First-principles data

Crystal  Symmetry  System  Method  net magnetic moment μ [μ_B/atom]  observed
SrLaNi₂N₂  P4̄m2  -  TPSS  0.10  -
MoAu₅  P2/m  -  r2SCAN+D3(BJ)  0.51  -
SrCu₃O₄  P4/mmm  -  optB88-vdW+U  0.16  -
hexagonal Ni₃In  -  -2.4% uniaxial strain along [1-100], other dimensions held  HISS  0.61  -
SmYO2Br2  Imma  +1% biaxial strain in the (001) plane  HSE06+D3(BJ)  0.83  -
L10 iron platinum  P4/mmm  -  r2SCAN meta-GGA  1.78  net moment = 1.7 μB/atom
Fe₇NiN₂  I4/mmm  -  HSE06 hybrid DFT  2.05  -
MnGaGe  P4/nmm  +1.5% shear strain between [110] and [001]  DFT (PBEsol)  0.57  unstrained MnGaGe (Cu2Sb type, P4/nmm): saturation moment per atom = 0.553 μB